Computed values

When GaSiTe (space group R-3m, no. 166) is calculated with G0W0 with spin-orbit coupling, the calculated band gap is 1.38 eV. We ran HSE06 on Li2InAlSe4 (space group I-4, no. 82) and found that its calculated band gap is 3.22 eV. We ran HSE06 on wurtzite LiBr (space group P63mc) and found that its calculated band gap is 6.21 eV. Experiment gives LiBr (NaCl structure, Fm-3m) a band gap of 7.6 eV. We ran HSEsol on InAl3As4 (space group P-43m, no. 215) and found that its calculated band gap is 2.08 eV. We ran HSE06 on DyCl3 (space group Cmcm, no. 63) (remark: 4f levels left out) and found that its calculated band gap is 4.80 eV. We ran HSE06 on CsHoTe2 (space group R-3m, no. 166) (remark: 4f levels left out) and found that its calculated band gap is 1.89 eV. When Sc2MoO6 (space group P42/mnm, no. 136) is calculated with an optimally tuned hybrid with spin-orbit coupling, the calculated band gap is 3.31 eV. We ran HSE06 on Rb2MgSnTe4 (space group I-42m, no. 121) and found that its calculated band gap is 1.76 eV. We ran HSE06 on CuInAl4S8 (space group R3m) and found that its calculated band gap is 2.02 eV. We ran rev-vdW-DF2 on Ti2Ge (space group P63/mmc, no. 194) and found that its calculated band gap is 0.00 eV. We ran DD-r²SCANH with spin-orbit coupling on NaY(SeO3)2 (space group R3, no. 146) and found that its calculated band gap is 6.45 eV. We ran DD-r²SCANH with spin-orbit coupling on Sc2O2Se (space group P-3m1, no. 164) and found that its calculated band gap is 2.26 eV. When Tc2Fe3Ga3 (space group Immm) is calculated with r2SCAN, the calculated band gap is 0.00 eV. When ZrPdGe (space group Pnma, no. 62) is calculated with r2SCAN, the calculated band gap is 0.00 eV. When CuGa5Se8 (space group P-42m, no. 111) is calculated with HSE06, the calculated band gap is 1.47 eV. We ran r2SCAN on Sc5NbRu6 (space group P-3m1, no. 164) and found that its calculated band gap is 0.00 eV. When HgZnSe2 (space group P-4m2, no. 115) is calculated with HSE06, the calculated band gap is 0.91 eV. When Ag2CdSiS4 (space group Pna21) is calculated with HSE06, the calculated band gap is 2.52 eV. As measured, Ag2CdSiS4 (Pmn21) has a band gap of 2.56 eV (powder, diffuse reflectance). When ScCrTeO6 (space group P321, no. 150) is calculated with HSE06, the calculated band gap is 4.05 eV. When KPt2S3 (space group R-3m, no. 166) is calculated with HSE06, the calculated band gap is 2.12 eV. We ran r2SCAN on KMg5Ga3 (space group Cmcm, no. 63) and found that its calculated band gap is 0.00 eV. When Zr3SnO8 (space group P-43m, no. 215) is calculated with DD-r²SCANH with spin-orbit coupling, the calculated band gap is 6.43 eV. We ran r2SCAN on MnTi3Se6 (space group R-3, no. 148) and found that its calculated band gap is 0.00 eV. When Cd3BeO4 (space group I-42m) is calculated with r2SCAN, the calculated band gap is 0.76 eV. When AgIn5S8 (space group F-43m) is calculated with HSE06, the calculated band gap is 1.00 eV. In the lab, AgIn5S8 (cubic spinel, Fd-3m) shows a band gap of 1.8 eV (300 K, direct). We ran HSE06 on In2Ga4O9 (space group P-3c1, no. 165) and found that its calculated band gap is 3.68 eV. We ran DD-r²SCANH with spin-orbit coupling on NaLiTe (space group Pnma, no. 62) and found that its calculated band gap is 4.02 eV. When L12 MgAg3 (space group Pm-3m, no. 221) is calculated with r2SCAN, the calculated band gap is 0.00 eV. When LiNb3O8 (space group P21/c, no. 14) is calculated with HSE06, the calculated band gap is 4.64 eV. In the lab, it shows a band gap of 3.76 eV (powder, diffuse reflectance). When Ag2MgSiTe4 (space group I-4, no. 82) is calculated with r²SCAN+rVV10, the calculated band gap is 1.33 eV. When Si2BP (space group I-42d, no. 122) is calculated with HSE06, the calculated band gap is 0.94 eV. We ran DD-RSH-CAM with spin-orbit coupling on Sr5Ta4O15 (space group P-3c1, no. 165) and found that its calculated band gap is 6.08 eV. When Sr5Ta4O15 (hexagonal, P-3m1) is measured, the band gap is 4.75 eV (powder).